Simulation summary

* CoAu2Nb in P4/mmm, #123: HSE (remark: doubtful: the cell isn't fully relaxed) cell volume per atom 16.7 Å³/atom
* Ni4Zr3Ge4 in Immm, #71: PET-OMat-S (machine-learned potential) cell volume per atom 15.2 Å³/atom
* beta-dimolybdenum nitride: GGA-PBEsol cell volume per atom 11.8 Å³/atom [measured: volume = 11.76 Å³/atom (diffraction)]
* PbSnCd2PAs3 in P1, #1: r²SCAN cell volume per atom 28.4 Å³/atom
* Al5NiCu4 in P4/mmm, #123: SOGGA11 cell volume per atom 13.7 Å³/atom
* Al4BaO7 in C2/c, #15, +2.4% [001] uniaxial strain: GGA-PBEsol cell volume per atom 14.0 Å³/atom
* Pd5MnCd4 in P4/mmm, #123, alternating spin-up and spin-down (001) planes: GGA-PBEsol cell volume per atom 16.1 Å³/atom
* Ni2PdHfSi4 in Pm, #6, +2.4% [001] uniaxial strain: PET-OMat-S (machine-learned potential) cell volume per atom 14.0 Å³/atom
* Ta4B3P in R-3m, #166: optPBE-vdW cell volume per atom 13.4 Å³/atom
* AgCuCoSn in Pmmm: SG4 cell volume per atom 14.5 Å³/atom
* Ta2HfGe2 in P4/mbm, #127, -1% [110] uniaxial strain: PET-OMat-S (machine-learned potential) cell volume per atom 17.3 Å³/atom
* W4BC in P2/c, #13, under biaxial strain of +0.75% in the (100) plane: CHGNet 0.3.0 (machine-learned potential) cell volume per atom 13.1 Å³/atom
* KRbBrI in P4/mmm, #123, under biaxial strain of +0.8% in the (110) plane: DFT-LDA cell volume per atom 39.8 Å³/atom
* Au4Ti in I4/m, #87: r²SCAN cell volume per atom 17.0 Å³/atom
* ordered Zn0.25Cd0.75S in P-43m, #215: r²SCAN cell volume per atom 23.9 Å³/atom
* ZnAu2SiSe2Te2 in C2, #5: HSE cell volume per atom 26.9 Å³/atom
* PtSeTe in C2/m: optB88-vdW cell volume per atom 24.0 Å³/atom
* Al6W2Ti in C222, #21, external pressure of 9 GPa: SOGGA cell volume per atom 14.6 Å³/atom
* MgCa4Te5 in R-3m, #166, external pressure of 1.5 GPa: PET-OMat-S+D3(BJ) (machine-learned potential) cell volume per atom 29.0 Å³/atom
* CuLaGe in P-6m2, #187, under biaxial strain of -0.75% in the (0001) plane: vdW-DF3-opt1 cell volume per atom 21.1 Å³/atom
* C14H14N4O4 in P-1, +4.5% biaxial strain in the (100) plane: r²SCAN+D3(BJ) cell volume per atom 9.5 Å³/atom [measured: unstrained C14H14N4O4 (P-1): volume = 9.93 Å³/atom (298 K, diffraction)]
* carbon dioxide in Pa-3, #205, external pressure of 0.5 GPa: r²SCAN+D3(BJ) cell volume per atom 13.1 Å³/atom [measured: CO2 (Pa-3) at ambient pressure: volume = 14.82 Å³/atom (150 K, diffraction)]
* Au4Cu5Ti in C2/m, #12: EAM (force field) cell volume per atom 14.5 Å³/atom
* CoIrRu in P3m1, #156, external pressure of 4 GPa: GGA-PBEsol cell volume per atom 12.6 Å³/atom